Calculated properties

## GeSiP2 [#8], free-standing 2D crystal, thickness of 2 layers
HSE06@PBE results
theoretical bandgap energy: 1.26 eV

## ThSiO4(110) [#141], film 12.6 angstroms in thickness
r2SCAN results
theoretical bandgap energy: 4.79 eV

## GeSiO4 [#20]
HSE06@PBE results
theoretical bandgap energy: 6.32 eV

## Lu [P63/mmc], (0001) surface, 10.7 Å film
PBEsol results
theoretical bandgap energy: 0.00 eV
observed: bulk Lu (P63/mmc): band gap = 0 eV (a metal, no gap)

## PbSnTe2 [#166]
HSE06 results
theoretical bandgap energy: 0.59 eV

## Ba2YNbO6 [#225]
HSE06@PBE results
theoretical bandgap energy: 4.82 eV
observed: band gap = 3.8 eV (powder, diffuse reflectance)

## SnO2 [#154]
HSE06@PBE results
theoretical bandgap energy: 3.46 eV
observed: SnO2 (phase not stated): band gap = 3.6 eV (bulk, approximate)

## SnGeS2Se2, sheet
HSE06@PBE results
theoretical bandgap energy: 1.05 eV

## delafossite CuInO2 [R-3m], (11-20) surface, 8.4 Å film
PBE results
theoretical bandgap energy: 0.21 eV

## 2H-WSSe [P63mc]
LDA results
theoretical bandgap energy: 0.75 eV
observed: WSSe (P3m1): optical gap = 1.89 eV (film, 1 layer, 4 K, reflectance contrast and photoluminescence)

## GaSe [#187], free-standing 2D crystal, thickness of 2 layers
HSE06@PBE results
theoretical bandgap energy: 2.23 eV
observed: GaSe (trilayer, P-6m2): band gap = 2.3 eV (few layers, film, 3 layers, scanning tunnelling spectroscopy)

## InAlAsSb [#31]
PBE results
theoretical bandgap energy: 0.23 eV

## CdZnTe2(11-20) [#156], film 4.4 angstroms in thickness
r2SCAN results
theoretical bandgap energy: 2.88 eV

## BiSbSe2Te [#166]
HSE06 results
theoretical bandgap energy: 0.65 eV
observed: BiSbSe2Te (tetradymite solid solution, R-3m): band gap = 0.3 eV (77 K, scanning tunneling spectroscopy)

## Co2PdNi [#47]
PBE results
theoretical bandgap energy: 0.00 eV

## AgCuIn4, slab cut parallel to the (100) plane, ca. 10 Å thick, outermost indium exchanged for palladium
r2SCAN results
theoretical bandgap energy: 0.00 eV

## Ga2PAs(11-20) [#160], film 3.9 angstroms in thickness
PBE results
theoretical bandgap energy: 1.73 eV
observed: bulk Ga2PAs (alloy, F-43m): band gap = 2.0 eV (300 K)

## CuPt-ordered InGaP2
PBE0@PBE results
theoretical bandgap energy: 2.10 eV
observed: band gap = 1.85 eV (CuPt-ordered, 298 K, ordered alloy, smallest gap observed)

## corundum-type In2O3 [R-3c]
PBEsol+D3(BJ) results
theoretical bandgap energy: 1.10 eV
observed: band gap = 3.0 eV (corundum type, approximate)

## SnSiO4 [#65]
HSE06@PBE results
theoretical bandgap energy: 4.32 eV

## Ca3BN3(110) [#123], film 5.0 angstroms in thickness
HSE06@PBE results
theoretical bandgap energy: 1.84 eV

## Ag2AlGaAs2I2(100) [#5], film 15.3 angstroms in thickness
r2SCAN results
theoretical bandgap energy: 0.81 eV

## TiNbN2 [P-6m2], (11-20) surface, 5.9 Å film
PW91 results
theoretical bandgap energy: 0.00 eV

## HfWN2(11-20) [#187], film 8.8 angstroms in thickness
PBEsol results
theoretical bandgap energy: 0.00 eV

## AlSb [F-43m], (110) surface, 13.2 Å film
PBE results
theoretical bandgap energy: 0.70 eV
observed: bulk AlSb (zincblende, F-43m): band gap = 1.62 eV

## LiCuAl10O16 [P2/m]
PBE+U results
theoretical bandgap energy: 1.33 eV

## Sn2GeSiO8 [#5]
PBE0@PBE results
theoretical bandgap energy: 5.13 eV

## wurtzite GaSb [P63mc], (11-20) surface, 8.6 Å film
PBEsol results
theoretical bandgap energy: 0.89 eV
observed: GaSb (P63mc): band gap = 0.84 eV (nanostructure, monochromated valence EELS onset)

## SiO2(010) [#9], film 8.8 angstroms in thickness
HSE06@PBE results
theoretical bandgap energy: 3.57 eV
observed: bulk SiO2 (quartz, P3121): band gap = 9.0 eV (approximate)

## Si3GeSn2 [#156]
PBEsol results
theoretical bandgap energy: 0.00 eV

## CaMgGe [F-43m], (110) surface, 19.2 Å film
HSE06@PBE results
theoretical bandgap energy: 1.14 eV

## Ba2ZrSnO6 [#225]
PBE0@PBE results
theoretical bandgap energy: 6.68 eV
observed: BaZr0.5Sn0.5O3 (alloy, Pm-3m): band gap = 4.2 eV (UV-vis diffuse reflectance at room temperature)